According to DFT-PBE, monoclinic NaVO<sub>2</sub> in C2/m has a net magnetic moment μ of 0.50 μB/atom.
At the MACE-MPA-0 (machine-learned potential) level, orthorhombic Sr<sub>3</sub>NbRu<sub>2</sub>O<sub>9</sub> in Cmmm shows a formation enthalpy of -2.29 eV atom⁻¹.
According to DFT-PBE, FeSb2 in Pnnm (-1.5% biaxial strain in the (010) plane) (remark: doubtful) has a D(E) averaged from about 0.2 eV below to about 0.2 eV above E<sub>F</sub> of 0.409 states/eV per atom.
At the DFT-PBE level, rhombohedral MnVN<sub>2</sub> in R-3m shows a cell volume per atom of 8.7 Å³ per atom.
At the DFT-PBE level, Ba2MgCl4I2 in I4/mmm (remark: doubtful) shows an average electron effective mass of 0.44 m_e.
According to GFN1-xTB (tight binding), SnGe3Si8 in P3m1 (-2% uniaxial strain along [0001]) has a cell volume per atom of 23.1 Å³ per atom.
At the DFT (LDA) level, tetragonal SrNbO<sub>2</sub>Se in P4/mmm (at 15 GPa) shows a lattice parameter along the a axis of 3.945 angstrom, a c of 4.875 angstrom, a ρ of 6.380 g/cc, a mean nearest-neighbour distance of 2.229 angstrom, a shortest Nb nearest-neighbour distance of 1.972 angstrom and a distance from Nb to its farthest first-shell neighbor of 1.972 angstrom.
At the PBE+D3(BJ) level, demicheleite-(Br) (BiSBr) (+0.75% uniaxial strain along [010]) shows a lattice parameter along the a axis of 8.146 angstrom, a unit cell dimension b of 4.084 angstrom, a c of 9.686 angstrom, a ρ of 6.616 g/cc, a mean nearest-neighbour distance of 2.767 angstrom and a shortest Bi nearest-neighbour distance of 2.628 angstrom. Experiment gives BiSBr (Pnma) a = 8.155, b = 4.064, c = 9.86 Å (powder X-ray diffraction, on the paper's own axes). Experiment gives unstrained BiSBr (Pnma) a density of 6.83 g/cm³ (298 K, X-ray).
According to DFT-PBEsol, calcite-type FeBO<sub>3</sub> (remark: not the ground state) has a ρ of 4.253 g/cc, a mean nearest-neighbour distance of 1.511 angstrom, a lattice parameter along the a axis of 4.639 angstrom, a c of 14.41 angstrom and a mean bond length between the Fe site and its 6 nearest neighbours of 2.029 angstrom. Experimentally, it has a density of 4.28 g/cm³ (trigonal, 298 K, X-ray density) and a = 4.628, c = 14.488 Å (calcite type, 298 K, X-ray powder diffraction).
According to SevenNet-0 (machine-learned potential), cubic ThNi<sub>2</sub> in Fd-3m has a formation enthalpy of -0.40 eV atom⁻¹.
At the DFT-PBEsol level, monoclinic GaAlO3 in C2/m shows a reciprocal of the direction-averaged inverse hole effective mass of 4.180 m_e.
At the DFT-PBEsol level, hexagonal ScAuGa in P6<sub>3</sub>mc (+1.6% biaxial strain in the (0001) plane) shows a D(E) averaged from about 0.2 eV below to about 0.2 eV above E<sub>F</sub> of 0.696 states/eV per atom.